Calculated properties

strontium hydroxide chloride (P63mc) was studied in HSE, where its theoretical energy gap equals 6.59 eV.

Within HSE, (HF)3(NF3) (R3) is found to have a theoretical energy gap of 9.11 eV.

Within HSE, sodium aurate (C2/m) is found to have a theoretical energy gap of 3.06 eV.

Na2SrCdSb2 (Pmc21) was studied in G0W0 with spin-orbit coupling, where its theoretical energy gap equals 0.81 eV.

TaPdPt2 (Pmmn) was studied in r²SCAN, where its theoretical energy gap equals 0.00 eV.

Within HSE, ordered Sn0.5Ge0.5F2 (P21) is found to have a theoretical energy gap of 4.69 eV.

Within HSE, caesium dichloroiodide (R-3m) is found to have a theoretical energy gap of 3.20 eV.

Al3BC (P63/mmc) was studied in HSE, where its theoretical energy gap equals 0.99 eV.

Within r2SCANh, Cs4Cu2PdS6 (C2/m) is found to have a theoretical energy gap of 1.36 eV.

Within HSE, CuSi2P3 (Imm2) is found to have a theoretical energy gap of 0.27 eV.

CuNbSe2 (P63mc) was studied in HSE, where its theoretical energy gap equals 0.27 eV.

Within HSE, Sn3O(PO4)F (P3) is found to have a theoretical energy gap of 3.14 eV. Measurements on Sn3O(PO4)F (P21/c) find a band gap of 3.62 eV (powder, 295 K, diffuse reflectance).

Within HSE, PtGeS (Pmn21) is found to have a theoretical energy gap of 0.68 eV.

NbAs2S2 (P-3m1) was studied in r2SCAN+D3, where its theoretical energy gap equals 0.00 eV.

β-indium(I) chloride was studied in HSE, where its theoretical energy gap equals 2.32 eV.

Within r2SCAN+D4, hafnium nitride bromide (Pmmn) is found to have a theoretical energy gap of 2.52 eV.

Cu4HfTe4 (P-43m) was studied in r2SCAN+rVV10, where its theoretical energy gap equals 1.50 eV.

Within HSE, Cs2CdP2O7 (Pnma) is found to have a theoretical energy gap of 5.32 eV.

Y2Pd2In (P4/mbm) was studied in r²SCAN, where its theoretical energy gap equals 0.00 eV.

Within HSE, K2PbGeI6 (Pc) is found to have a theoretical energy gap of 2.52 eV.

Ca3Hg2I6 (R-3m) was studied in HSE, where its theoretical energy gap equals 2.75 eV.

NaTl2PO4 (P21/m) was studied in HSE, where its theoretical energy gap equals 4.08 eV.

Within HSE06 with spin-orbit coupling, PbSn3Se2S2 (Pm) is found to have a theoretical energy gap of 0.90 eV.

ScZr2In (P4/mmm) was studied in r²SCAN, where its theoretical energy gap equals 0.00 eV.